Computed values

We ran DFT (r2SCAN) on MnFeIr (space group Imm2) and found that its atomic volume is 13.6 Å3/atom.

We ran r2SCAN+U on ZnCoO2 (space group P-4m2) and found that its atomic volume is 11.9 Å3/atom.

When wurtzite gallium monoarsenide is calculated with r2SCAN+rVV10, the atomic volume is 22.5 Å3/atom. In the lab, GaAs (F-43m) shows a volume of 22.59 Å³/atom (diffraction).

When MgAu2S2 (space group P-1) is calculated with r2SCAN+rVV10, the atomic volume is 21.5 Å3/atom.

We ran r2SCAN+rVV10 on Cu3In2Ga3P2S6 (space group I-42m) and found that its atomic volume is 20.1 Å3/atom.

When Tl2MoO6 (space group C2/c) is calculated with DFT (r2SCAN), the atomic volume is 13.1 Å3/atom.

We ran r2SCAN+rVV10 on Sn2SiO4 (space group P2/c) and found that its atomic volume is 14.5 Å3/atom.

When Cr2VO5 (space group Cc) is calculated with r2SCAN+U, the atomic volume is 10.0 Å3/atom.

We ran DFT (r2SCAN) on LaHf4Mo2 (space group P3) and found that its atomic volume is 22.1 Å3/atom.

When WS2 (space group Pnma) is calculated with DFT (r2SCAN), the atomic volume is 19.4 Å3/atom. As measured, WS2 (R3m) has a volume of 17.74 Å³/atom (diffraction).

When Ta2VBi (space group P4/nmm) is calculated with r2SCAN+rVV10, the atomic volume is 20.1 Å3/atom.

When Ti2WO6 (space group Pbcn) is calculated with r2SCAN+U, the atomic volume is 10.7 Å3/atom.

When Fe7Ga4Al4 (space group P-43m) is calculated with DFT-PBEsol, the atomic volume is 12.1 Å3/atom.

When Ta (space group Im-3m) is calculated with DFT (r2SCAN), the atomic volume is 18.1 Å3/atom. Experiment gives Ta (Im-3m) a volume of 18.01 Å³/atom (diffraction).

When Ga3WN5 (space group Pc) is calculated with DFT (r2SCAN), the atomic volume is 11.4 Å3/atom.

When AgAl2SbSe2 (space group I-4m2) is calculated with r2SCAN+rVV10, the atomic volume is 26.0 Å3/atom.